First-principles data

1. hexagonal close-packed lutecium: BEEF-vdW m_spin(Lu) 0.00 μB
2. C15 LuFe2 (Fd-3m): RPBE m_spin(Lu) 0.31 μB, m_spin(Fe) 2.02 μB; vs expt.: ordered moment 1.7 μB (for Fe, by neutron diffraction)